{"compound": "NbS", "space_group": "Cmcm", "method": "r2SCAN", "volume [Å³/atom]": 15.6, "measured": "NbS (P-6m2): volume = 15.55 Å³/atom (diffraction)"}
{"compound": "triclinic GaScSe3TeZn", "space_group": "P1, No. 1", "method": "r2SCAN", "volume [Å³/atom]": 28.2}
{"compound": "trigonal HfS2Se4Zr2", "space_group": "P3m1, No. 156", "system": "at 6 GPa", "method": "r²SCAN+D3(BJ)", "volume [Å³/atom]": 21.7}
{"compound": "monoclinic Ba2BiLaO6", "space_group": "C2/m, No. 12", "method": "r²SCAN+D3(BJ)-ATM", "volume [Å³/atom]": 16.9}